Calculations on Mn2 Si1 Ti1 (P4/mmm, no. 123) with OFR2 yield a magnetic moment of 0.5 μB/atom.

Calculations on silicon sesquitelluride (Si<sub>2</sub>Te<sub>3</sub>) (R-3, no. 148) with rev-vdW-DF2 yield a formation energy of 0.0 eV/atom. When Si2Te3 (P-31c) is measured, the formation enthalpy is -18.6 kcal/mol (298 K).

Calculations on Mn4Ta2O9 (P-3c1) with r²SCAN+U yield a bulk elastic modulus of 159 GPa. Experiment gives it a bulk modulus of 153.3 GPa (powder, high-pressure synchrotron XRD).

Calculations on Bi2 Ca1 O6 (P-31m, no. 162) with G0W0 with spin-orbit coupling yield a calculated energy band gap of 2.9 eV.

With r²SCAN+U, we obtain for O4 Ru1 Ti1 (P2<sub>1</sub>/c, no. 14) a cell volume per atom of 11 Å³ per atom.

Calculations on Mn4 Ni1 O8 (C2/m, no. 12) with r²SCAN+U yield a formation energy of -1.8 eV/atom.

Calculations on MgGa2TiO6 (Pna21) with r2SCAN meta-GGA yield a formation energy of -2.6 eV/atom.

With r2SCAN meta-GGA, we obtain for Al1 La1 O6 Sr1 Tc1 (P2/m, no. 10) a largest atomic magnetic moment of 1.47 Bohr magnetons, a saturation magnetisation μ_0M_s of 0.00 T and a lowest energy among non-FM spin configurations, referenced to FM of -210 meV per magnetic atom.

With r2SCAN meta-GGA, we obtain for Pd5 Te7 (C2/m, no. 12) a formation energy of -0.3 eV/atom.

Calculations on Cu<sub>3</sub>Si<sub>4</sub>O<sub>10</sub>(OH)<sub>2</sub>·H<sub>2</sub>O (P1, no. 1) with r²SCAN+U+rVV10 yield a calculated energy band gap of 2.3 eV.

Calculations on LaCuZrN2 (P4/mmm) with r2SCAN meta-GGA yield a magnetic moment of 0.0 μB/atom.

With r2SCAN meta-GGA, we obtain for Au2 Ge1 P2 (I4<sub>1</sub>md, no. 109) a mass per unit volume of 8.15 g/cm^3, a decomposition energy (negative if stable) of 121 meV atom⁻¹, an energy of cohesion of 3.55 eV/atom and a D(E<sub>F</sub>) of 0.16 per eV per atom.